Simulation summary

| crystal | space group | case | functional | remark | result | measured |
|---|---|---|---|---|---|---|
| MgZn₅O₆ | Cm | - | HSE06@PBE | - | calculated min. direct gap 2.814 eV | - |
| La₃Zr₃In₂C₂ | P4̄m2 | - | DFT (LDA) | - | calculated band gap 0.00 eV | - |
| SrTaNO₂ | C2/m | - | DFT (PBEsol) | - | lattice parameter a 11.38 angstrom; cell length b 8.000 angstrom; lattice parameter c 5.731 angstrom; mass per unit volume 8.006 g/cc; mean nearest-neighbour (NN) spacing 2.118 angstrom; cell angle beta (conventional cell) 90.18 deg | - |
| Cd₅Se₂Te₃ | R3̄m | - | PET-MAD-S 1.6 (machine-learned potential) | - | cell volume per atom 26.0 Å^3/atom | - |
| 15R-SiC | R3m | +2.25% shear strain between [0001] and [11-20] | DFT (PBEsol) | - | mean nearest-neighbour (NN) spacing 1.880 angstrom; shortest center-to-vertex distance in the Si coordination polyhedron 1.879 angstrom; longest Si bond length in the first coordination shell 1.895 angstrom | - |
| Sn2CSiO8 | C2 | +2% biaxial strain in the (100) plane | mBJ | - | effective mass of electrons 0.84 m_0 | - |
| MnFePtPd | Pmmm | pressurized to 10 GPa | DFT (r2SCAN) | - | net magnetization 0.00 Bohr magnetons per atom | - |
| alpha-beryllium chloride | Ibam | +3% strain applied along the [001] axis | TPSS | - | calculated min. direct gap 7.134 eV | - |
| LiHg₂Al₂ | P4/nmm | - | DFT (PBEsol) | doubtful | N(E) within ~0.2 eV of EF 0.376 states/eV per atom | - |
| YNiGe | Pnma | - | DFT (PBE) | - | lattice parameter a 6.929 angstrom; cell length b 4.234 angstrom; lattice parameter c 7.278 angstrom | a = 6.9, b = 4.203, c = 7.287 Å (Guinier powder X-ray diffraction, on the paper's own axes) |
| Cs₂MoNaF₆ | Fm3̄m | - | PET-OMat-S (machine-learned potential) | - | cell volume per atom 18.4 Å^3/atom | - |
| Al₂SeS | - | two-dimensional crystal | PBE+D3 | - | electron affinity (EA) 3.94 eV | - |